{"formula": "C6H12Se2", "sg": "P-1, No. 2", "case": "pressurized to 1.5 GPa", "xc": "HSE06+D3", "atomic volume [Å3/atom]": 9.5}
{"formula": "A15 Nb3Sn", "sg": "Pm-3n, No. 223", "case": "(001) biaxial strain, ε = +3%", "xc": "WC", "average DOS within approximately ±0.2 eV of the Fermi level [states/eV per atom]": 1.223}
{"formula": "ZnSc2CSn", "sg": "P4/mmm, No. 123", "xc": "BEEF-vdW", "B0 [GPa]": 96}
{"formula": "intermetallic TiMnCo2", "sg": "P4/mmm, No. 123", "xc": "MS0", "remark": "doubtful: it includes the strain energy of another functional's geometry", "formation energy [eV atom⁻¹]": -0.53}
{"formula": "Sc5Ag4Si", "sg": "P4/mmm", "xc": "PET-OMat-S (machine-learned potential)", "Hill-averaged shear modulus GH [GPa]": 13.35, "polycrystalline Young's modulus (Hill) [GPa]": 37.95, "single-crystal elastic constant C11 [GPa]": 83.56, "single-crystal elastic constant C12 [GPa]": 81.40, "single-crystal elastic constant C13 [GPa]": 74.04, "single-crystal elastic constant C33 [GPa]": 94.72}
{"formula": "intermetallic Mo2WCo5Ni4", "sg": "Pmm2, No. 25", "xc": "PBEsol", "atomic volume [Å3/atom]": 11.3}
{"formula": "AgSeO3", "sg": "P21/m, No. 11", "case": "at the lattice parameters of AgTeO3", "xc": "HSE06", "theoretical energy gap [eV]": 1.59}
{"formula": "C28H14Cl2N4", "sg": "P-1, No. 2", "xc": "rVV10", "atomic volume [Å3/atom]": 10.6, "measured": "volume 11.19 Å³/atom (274 K, diffraction)"}
{"formula": "RuNiCuAl", "sg": "P4mm", "xc": "PBEsol", "lattice parameter a [Å]": 2.732, "D_calc [g/cm3]": 8.523, "mean nearest-neighbour (NN) spacing [Å]": 2.488}
{"formula": "A15 V3Pt", "xc": "HSE06", "theoretical energy gap [eV]": 0.00, "measured": "band gap 0 eV (A15, a metal, no gap)"}
{"formula": "pyrite-type GeN2", "case": "ε_[111] = -3%, uniaxial", "xc": "PBEsol", "strong optical absorption onset E_onset at 10 μm⁻¹ [eV]": 3.657, "reflectivity at 589 nm [%]": 22.62, "real part of the complex refractive index at 589 nm": 2.814, "optical constant k at λ = 589 nm": 0.000, "real part of the complex refractive index at 193 nm": 2.834, "optical constant k at λ = 193 nm": 1.919}
{"formula": "intermetallic ScZr5", "sg": "Cm, No. 8", "xc": "LDA", "remark": "doubtful: it includes the strain energy of another functional's geometry", "formation energy [eV atom⁻¹]": 0.02}
{"formula": "SnSi5N8", "sg": "F-43m", "xc": "GLLB-SC", "conduction-band effective mass [m_0]": 0.49}
{"formula": "C6H8B2Te4", "sg": "P-1", "xc": "LDA", "hole effective mass (harmonic mean over directions) [m_0]": 1.529}
{"formula": "MnTeS2", "sg": "R-3m, No. 166", "case": "(0001) biaxial strain, ε = -1%", "xc": "PBEsol", "lattice parameter a [Å]": 3.317, "cell parameter along the c axis [Å]": 23.64, "D_calc [g/cm3]": 5.455, "mean nearest-neighbour (NN) spacing [Å]": 2.388, "shortest bond length from S to its first coordination sphere [Å]": 2.288, "longest S–X distance (X = first-shell neighbor) [Å]": 2.288}
{"formula": "Zr4S5Se2Te", "sg": "P3m1, No. 156", "case": "pressurized to 6 GPa", "xc": "r²SCAN+D3(BJ)", "atomic volume [Å3/atom]": 21.5}